Simulation summary

crystal; symmetry; system; theory; result; expt.
Na2Cr2SnO6; C2/m; -; PBE+U; "a 5.323 Å; unit-cell parameter b 9.253 Å; lattice constant c 5.866 Å; conventional unit cell angle β 108.5 deg"; -
SrMgZnN₂; P2/c; -; PBE; "a 6.344 Å; unit-cell parameter b 7.201 Å; lattice constant c 6.234 Å; density 4.788 g/cm3; avg. NN distance rNN 2.259 Å; conventional unit cell angle β 90.12 deg"; -
ordered SnS₀.₅Se₀.₅; R3̄m; -; PBE; "a 4.211 Å; lattice constant c 20.62 Å; density 5.483 g/cm3; avg. NN distance rNN 2.957 Å"; -
Rh₆PbGe; P6̄m2; under biaxial strain of -1.2% in the (0001) plane; PBE; "a 5.561 Å; lattice constant c 4.496 Å; density 12.38 g/cm3; avg. NN distance rNN 2.727 Å; d_min(Rh–first shell) 2.678 Å; longest Rh–X distance (X = first-shell neighbor) 2.883 Å"; -
Sn2GeSi; Pm; -2% uniaxial strain along [001]; PBE; "a 7.530 Å; unit-cell parameter b 4.339 Å; lattice constant c 13.89 Å; density 4.948 g/cm3; avg. NN distance rNN 2.551 Å; d_min(Ge–first shell) 2.462 Å"; -
Cd₅HgSe₆; P3̄m1; under an applied pressure of 1 GPa; PBEsol; "a 3.957 Å; lattice constant c 19.52 Å; density 7.758 g/cm3; avg. NN distance rNN 2.800 Å; d_min(Se–first shell) 2.794 Å; longest Se–X distance (X = first-shell neighbor) 2.835 Å"; -
CuCo₂GaO₄; C2/m; under biaxial strain of +1.6% in the (100) plane; LDA; "a 11.60 Å; unit-cell parameter b 2.817 Å; lattice constant c 4.897 Å; density 6.596 g/cm3; avg. NN distance rNN 1.888 Å; d_min(Co–first shell) 1.867 Å"; -
BaFe2NbO6; R3; -; PBEsol; "a 5.375 Å; lattice constant c 14.46 Å; density 6.032 g/cm3; avg. NN distance rNN 2.021 Å"; -
Li₂TaNbO₆; R3; under uniaxial strain of +1.2% in the [0001] direction; PBEsol; "a 5.117 Å; lattice constant c 13.96 Å; density 6.041 g/cm3; avg. NN distance rNN 1.930 Å; d_min(Ta–first shell) 1.906 Å; longest Ta–X distance (X = first-shell neighbor) 2.088 Å"; -
wurtzite ZnSe; -; under biaxial strain of +0.75% in the (0001) plane; PBEsol; "a 4.009 Å; lattice constant c 6.510 Å; density 5.290 g/cm3; avg. NN distance rNN 2.449 Å; d_min(Zn–first shell) 2.449 Å; longest Zn–X distance (X = first-shell neighbor) 2.451 Å"; unstrained ZnSe (wurtzite, P63mc): a = 4 Å (metastable phase), density = 5.26 g/cm³ (300 K)
Pb₂MnV₆O₁₈; R3; -; PBE+U; "a 9.988 Å; lattice constant c 12.49 Å"; -
Ta₃SnS₆; P6₃/mcm; under biaxial strain of -2% in the (0001) plane; PBE; "a 5.690 Å; lattice constant c 14.85 Å; density 6.810 g/cm3; avg. NN distance rNN 2.508 Å; d_min(Ta–first shell) 2.467 Å; longest Ta–X distance (X = first-shell neighbor) 2.484 Å"; -
VTaO4; Cmmm; at 15 GPa; PBEsol; "a 6.439 Å; unit-cell parameter b 6.514 Å; lattice constant c 2.943 Å; density 7.962 g/cm3; avg. NN distance rNN 1.939 Å; d_min(Ta–first shell) 1.953 Å"; -
ordered Sn₀.₁Si₀.₄Ge₀.₅; Cm; under uniaxial strain of +1.5% in the [001] direction; PBE; "a 13.41 Å; unit-cell parameter b 4.028 Å; lattice constant c 10.04 Å; density 4.193 g/cm3; avg. NN distance rNN 2.450 Å; d_min(Si–first shell) 2.413 Å"; -
stishovite (SiO₂); -; -; PBEsol; "a 4.195 Å; lattice constant c 2.678 Å; density 4.234 g/cm3; avg. NN distance rNN 1.766 Å"; a = 4.177, c = 2.665 Å (diffraction), density = 4.29 g/cm³ (stishovite, from X-ray cell)
ordered NiGe₀.₂₅Si₀.₇₅; Amm2; under biaxial strain of +1.5% in the (001) plane; r²SCAN; "a 3.255 Å; unit-cell parameter b 6.359 Å; lattice constant c 9.300 Å; density 6.756 g/cm3; avg. NN distance rNN 2.309 Å; d_min(Ni–first shell) 2.301 Å"; -
Pb₄SnSe₅; I4/mmm; under biaxial strain of +1.2% in the (001) plane; PBEsol; "a 4.343 Å; lattice constant c 30.33 Å; density 7.791 g/cm3; avg. NN distance rNN 3.016 Å; d_min(Sn–first shell) 2.979 Å; longest Sn–X distance (X = first-shell neighbor) 3.071 Å"; -
GePtS₂Se₂; P3m1; under biaxial strain of -1.5% in the (0001) plane; PBE+D3(BJ); "a 3.536 Å; lattice constant c 22.05 Å; density 6.811 g/cm3; avg. NN distance rNN 2.455 Å; d_min(Ge–first shell) 2.455 Å; longest Ge–X distance (X = first-shell neighbor) 2.546 Å"; -
cubic CsPbCl₃; Pm3̄m; under an applied pressure of 2 GPa; PBE; "a 5.583 Å; density 4.261 g/cm3; avg. NN distance rNN 3.023 Å; ⟨dNN⟩ (Cl site, 2-fold coordination) 2.791 Å"; CsPbCl3 (cubic perovskite, Pm-3m) at ambient pressure: a = 5.61 Å, density = 4.168 g/cm³ (323 K, X-ray density)
R8 Sn; -; under an applied pressure of 2.5 GPa; PBE; "a 11.26 Å; lattice constant c 6.516 Å; density 6.616 g/cm3; avg. NN distance rNN 2.850 Å; ⟨dNN⟩ (Sn site, 4-fold coordination) 2.881 Å"; Sn (white tin (tetragonal), I41/amd) at ambient pressure: density = 7.31 g/cm³
LaCoAl₂; Cmmm; under biaxial strain of +2% in the (001) plane; PBE; "a 4.355 Å; unit-cell parameter b 18.39 Å; lattice constant c 4.089 Å; density 5.106 g/cm3; avg. NN distance rNN 2.665 Å; d_min(Al–first shell) 2.427 Å"; -
Pb₂TiTaO₆; P4/mmm; -; r²SCAN; "a 4.003 Å; lattice constant c 8.027 Å; density 9.541 g/cm3; avg. NN distance rNN 2.143 Å"; -
LiFeGaF₆; P321; -; PBE+U; "a 8.737 Å; lattice constant c 4.720 Å"; -
VWSi4; C2/m; -; r²SCAN; "a 8.395 Å; unit-cell parameter b 3.176 Å; lattice constant c 6.319 Å; density 7.384 g/cm3; avg. NN distance rNN 2.560 Å; conventional unit cell angle β 112.1 deg"; -
CuPt-ordered GaAs₀.₅Sb₀.₅; R3m; under uniaxial strain of -0.5% in the [0001] direction; PBEsol; "a 4.172 Å; lattice constant c 20.34 Å; density 5.463 g/cm3; avg. NN distance rNN 2.500 Å; d_min(As–first shell) 2.445 Å; longest As–X distance (X = first-shell neighbor) 2.521 Å"; -
ordered GeS₀.₅Se₀.₅; Pmn2₁; -; rev-vdW-DF2; "a 3.786 Å; unit-cell parameter b 10.77 Å; lattice constant c 4.354 Å; density 4.797 g/cm3; avg. NN distance rNN 2.515 Å"; -
CuInW₂O₈; P2; under uniaxial strain of +2% in the [001] direction; PBEsol; "a 4.745 Å; unit-cell parameter b 5.748 Å; lattice constant c 5.086 Å; density 8.072 g/cm3; avg. NN distance rNN 1.905 Å; d_min(Cu–first shell) 2.079 Å"; -
FePdNi₂; P4/mmm; -; PBEsol; "a 3.629 Å; lattice constant c 3.584 Å; density 9.840 g/cm3; avg. NN distance rNN 2.550 Å"; -
FeCoO₂; P3m1; under uniaxial strain of -0.75% in the [0001] direction; PBEsol; "a 3.064 Å; lattice constant c 13.78 Å; density 6.529 g/cm3; avg. NN distance rNN 2.100 Å; d_min(Co–first shell) 2.089 Å; longest Co–X distance (X = first-shell neighbor) 2.116 Å"; -
CsTe₂O₆; R3̄m; -; PBEsol; "a 7.344 Å; lattice constant c 18.32 Å; density 5.635 g/cm3; avg. NN distance rNN 2.088 Å"; a = 7.269, c = 18.303 Å (110 K, diffraction)
Rb₆AuCuO₂; P6̄m2; under biaxial strain of +2.4% in the (0001) plane; PBEsol; "a 7.667 Å; lattice constant c 6.854 Å; density 3.833 g/cm3; avg. NN distance rNN 2.894 Å; d_min(Cu–first shell) 3.838 Å; longest Cu–X distance (X = first-shell neighbor) 4.745 Å"; -
Cu2NiSn; Pmmn; +3% biaxial strain in the (001) plane; PBEsol; "a 4.401 Å; unit-cell parameter b 5.389 Å; lattice constant c 4.591 Å; density 9.289 g/cm3; avg. NN distance rNN 2.600 Å; d_min(Ni–first shell) 2.584 Å"; -